First-principles data

PBEsol gives W3MoN4 (P-6m2) a bulk modulus K of 395 GPa.

As measured, TaNO (P21/c) has a highest zone-centre phonon of 835 cm⁻¹ (powder, Raman at ambient conditions). PET-OMAD-S (machine-learned potential) gives β-TaNO (P21/c) (remark: without LO-TO splitting) a maximum zone-center phonon frequency (no LO-TO splitting) of 809 cm^-1.

r2SCAN predicts that AsMnRu2 (Fm-3m) (remark: without LO-TO splitting) has a maximum zone-center phonon frequency (no LO-TO splitting) of 260 cm^-1.

HSE06 gives Ba2IN (R-3m) a calculated energy gap of 1.98 eV.

BEEF-vdW gives Cd3MgSSeTe2 (Pm) an average electron effective mass of 0.09 m_0.

PBEsol predicts that Zr2TiRh3 (P4/mmm) has a bulk modulus K of 188 GPa.

DD-RSH-CAM+SOC gives Mg4SeTe3 (I-42m) ((001) in-plane biaxial strain of +1.6%) a calculated lowest direct bandgap of 3.352 eV.

PBEsol gives AlInMg6 (P4/mmm) a ΔHf of -0.05 eV/atom.

r2SCAN gives CdHg3Zn2Se6 (P1) a ΔHf of -0.53 eV/atom.

PBEsol predicts that Al2B3N4Sb (Imm2) has a DOS near EF (about ±0.2 eV) of 0.142 states/eV per atom.

As measured, unstrained SiO2 (amorphous, fused silica) has a band gap of 9.0 eV (298 K). r2SCAN+D3(BJ) gives beta-cristobalite SiO2 (I-42d) (+3% biaxial strain in the (110) plane) a calculated energy gap of 6.40 eV.

r2SCAN+D3(BJ)-ATM predicts that InPtZnZr (Imm2) has a DOS near EF (about ±0.4 eV) of 0.344 states/eV per atom.

r2SCAN gives CdLi2Se3SiTe (Cm) an atomic volume of 25.4 Å3/atom.

r2SCAN gives Cd4S3Se (Pmm2) a ρ_calc of 4.949 g cm⁻³, an average nearest-neighbour interatomic distance of 2.558 Å, an a-axis lattice constant of 4.201 Å, a b-axis lattice constant of 8.407 Å, a c-axis length of 5.936 Å and a mean distance between the cadmium site and the 4 closest atoms of 2.573 Å.

WC predicts that Pd2CuSn (I4/mmm) has a DOS near EF (about ±0.2 eV) of 0.454 states/eV per atom and a Fermi velocity averaged over the Fermi surface of 6.856 10⁵ m/s.

PBEsol predicts that InLuO8Ta2 (Cm) has a static εr of 16.5.